Calculated properties

## Al2B4N5P (P3m1)
rVV10 results
DOS within ~0.4 eV of EF: 0.161 states/eV per atom

## La3Sn4Ge2 (C2/m)
DFT-PBEsol results
ΘD (elastic): 225.3 K

## Ru2PtNiAl4 (P4mm)
optB88-vdW results
average volume per atom: 13.5 Å³ per atom

## CrPt9Ag2 (P4/mmm), FM
HSE03 results
DOS within ~0.4 eV of EF: 0.682 states/eV per atom
spin polarization near the Fermi level: 8.30 %
largest local magnetic moment (spin contribution): 3.211 μ_B

## wurtzite cadmium(II) selenide, -1.2% [1-100] uniaxial strain
DD-r2SCANH results
calculated Eg (direct): 1.888 eV
expt.: unstrained CdSe (hexagonal, P63mc): band gap = 1.74 eV

## chalcopyrite lithium selenogallate
HSE12 results
calculated Eg (direct): 3.507 eV
expt.: band gap = 3.3 eV (powder, diffuse reflectance)

## infinite-layer SrCuO2, -1.5% [001] uniaxial strain
CHGNet 0.3.0 (machine-learned potential) results
strain energy: 1.085 meV/atom
tension-positive uniaxial stress: -1.625 GPa

## Ta2NbWSe8 (Pmm2)
DFT-HSE06 results
calculated band gap: 0.00 eV

## W7Co6 (R-3m), biaxially strained by +1.2% in the (10-10) plane
DFT-PBEsol results
DOS within ~0.4 eV of EF: 0.915 states/eV per atom
strain energy: 5.540 meV/atom
half-trace of the in-plane stress tensor (compression negative): 5.852 GPa

## La5As4Bi (R-3m)
DFT-PBEsol results
DOS within ~0.2 eV of EF: 0.213 states/eV per atom

## Cr8Al (I4/mmm)
PET-OMat-S (machine-learned potential) results
average volume per atom: 11.8 Å³ per atom

## C18H8N4Se2 (C2/m)
r2SCAN+D3(BJ)-ATM results
DOS within ~0.4 eV of EF: 0.122 states/eV per atom

## MnFePtNi5 (Amm2), +3% axial strain along [100] at fixed cross-section
PBEsol+DMFT results
highest long-lived on-site d-electron moment in the paramagnetic (PM) phase: 3.602 μ_B
largest instantaneous d-shell moment m_inst: 3.753 μ_B

## Al2InGaSe2S2 (P1)
PET-OMat-S+D3(BJ) (machine-learned potential) results
remark: doubtful: it relaxed to a cell whose proportions differ from the given one's by over 8%
arithmetic mean of the Voigt and Reuss shear moduli: 14.02 GPa
VRH Young's modulus: 34.75 GPa
ω_max(Γ) of the simulation cell: 420.0 cm^-1
E − E(Cm order, 0% unlike pairs): -4.388 meV/atom
Poisson's ratio (Hill): 0.239

## hexagonal WC (P-6m2), +0.75% biaxial strain in the (11-20) plane
MS-PBEl results
calculated band gap: 0.00 eV
expt.: unstrained WC (P-6m2): band gap = 0 eV (a metal, no gap)

## rock-salt GaTe (Fm-3m)
DFT-HSE06 results
bulk modulus B0: 54 GPa
expt.: GaTe (C2/m): bulk modulus = 36.1 GPa (high-pressure diffraction)